First-principles data

| compound | symmetry | case | theory | remark | result | experimental value |
|---|---|---|---|---|---|---|
| rock salt CaS | - | - | HSE06@PBE | - | calculated bandgap energy 3.60 eV | band gap 4.4 eV |
| VO2 | Pmc21 | +1.5% biaxial strain in the (001) plane | revTPSS | not the ground state | max. atomic spin moment m_s 0.931 μ_B; strain energy per atom 4.456 meV per atom; avg. in-plane stress (+ = tension) 4.976 GPa | - |
| tetragonal Mn3IrN | P-4m2, No. 115 | -1.6% uniaxial deformation along [100] | DFT (PBE) | - | unit-cell edge length c 3.873 Å; theoretical density 10.79 g/cm^3; mean NN distance 2.064 Å; minimum first-shell distance around Mn 1.906 Å; largest Mn–ligand distance in the first coordination shell 1.941 Å; average transverse strain 0.342 % | - |
| hexagonal In2NP | P-6m2, No. 187 | - | DFT (LDA) | - | ΔH_f 0.64 eV atom⁻¹ | - |
| hexagonal SiGeC2 | P-6m2, No. 187 | -0.75% equibiaxial strain in (10-10) | rev-vdW-DF2 | - | strain energy per atom 1.246 meV per atom; avg. in-plane stress (+ = tension) -1.725 GPa | - |
| LiNbO3-type ZnSnO3 | R3c | - | hybrid DFT (HSE06) | - | calculated bandgap energy 3.00 eV | band gap 3.4 eV |
| trigonal NaAgCl2 | P-3m1, No. 164 | -0.75% equibiaxial strain in (0001) | DFT (LDA) | - | hole effective mass (harmonic mean over directions) 1.216 m0; strain energy per atom 0.130 meV per atom; avg. in-plane stress (+ = tension) -0.240 GPa | - |
| cubic perovskite CsSnI3 | - | -1% uniaxial deformation along [001] | DFT (r2SCAN) | - | theoretical density 4.348 g/cm^3; mean NN distance 3.365 Å; minimum first-shell distance around Sn 3.090 Å; largest Sn–ligand distance in the first coordination shell 3.125 Å; average transverse strain 0.114 % | - |
| Pb2SeTe | P4/mmm | -0.75% uniaxial strain along [110] | BLYP | - | calculated minimum vertical band gap 0.282 eV | unstrained PbSe0.5Te0.5 (alloy, Fm-3m): band gap 0.3 eV (300 K, optical gap) |
| Ge2Bi2Te5 | Cm | - | DFT (PBE) | - | ΔH_f -0.11 eV atom⁻¹ | Ge2Bi2Te5 (P-3m1): formation enthalpy -210 kJ/mol (powder, 298 K, EMF of concentration cells) |
| cubic BaTiO3 | Pm-3m | +2.4% biaxial strain in the (001) plane, other dimensions held | DFT (PBE) | - | mean NN distance 2.210 Å; minimum first-shell distance around O 2.017 Å; largest O–ligand distance in the first coordination shell 2.065 Å | - |
| tetragonal Sr2CaTi2O7 | I4mm, No. 107 | - | DFT (PBE) | - | lattice parameter a 3.921 Å; unit-cell edge length c 20.15 Å; theoretical density 4.535 g/cm^3; mean NN distance 2.096 Å; minimum first-shell distance around Sr 2.391 Å; largest Sr–ligand distance in the first coordination shell 2.802 Å | - |
| rhombohedral CoNiSi4 | R-3m, No. 166 | +3% equibiaxial strain in (10-10) | DFT (PBE) | - | average DOS within approximately ±0.4 eV of the Fermi level 0.249 states/eV per atom; strain energy per atom 18.75 meV per atom; avg. in-plane stress (+ = tension) 7.194 GPa | - |
| monoclinic ScSbSeTe2 | P21/m, No. 11 | -4.5% equibiaxial strain in (001) | r2SCAN+D3(BJ) | doubtful | electron band mass 1.09 m0 | - |
| monoclinic AlInGa4P4As2 | Cm, No. 8 | -1% equibiaxial strain in (100) | PBE+D4 | doubtful | electron band mass 0.11 m0 | - |
| orthorhombic Pb2SSe | Amm2, No. 38 | - | rev-vdW-DF2 | - | electron band mass 0.15 m0 | - |
| NbGa3 | I4/mmm | - | PW91 | - | mean atomic volume 16.1 Å³ per atom | volume 15.69 Å³/atom (diffraction) |
| orthorhombic CdMg3S4 | Amm2, No. 38 | - | DFT (PBEsol) | - | mean atomic volume 24.1 Å³ per atom | - |
| orthorhombic YCrO3 | Pnma, No. 62 | AFM, alternating (001) planes | hybrid DFT (HSE06) | - | calculated minimum vertical band gap 4.176 eV; max. atomic spin moment m_s 2.850 μ_B | YCrO3 (orthorhombic perovskite, Pnma): ordered moment 2.45 μB (for Cr, 12 K, neutron powder diffraction) |
| rhombohedral Zr2Ti4NbN7 | R-3m, No. 166 | under 12 GPa | DFT (PBE) | - | mean atomic volume 10.1 Å³ per atom | - |
| BaSiCO | P3m1 | - | DFT (LDA) | - | mean atomic volume 17.6 Å³ per atom | - |
| orthorhombic W2SeS6O3 | Cmmm, No. 65 | - | DFT (r2SCAN) | doubtful: it includes the strain energy of another functional's geometry | ΔH_f -0.31 eV atom⁻¹ | - |
| C40 CrSi2 | - | - | PET-OMAD-S (machine-learned potential) | - | softest optical mode frequency at q = 0 (negative if unstable) 192.5 1/cm | - |
| cubic Si3As4 | P-43m, No. 215 | - | PBE0 | - | calculated bandgap energy 1.66 eV | - |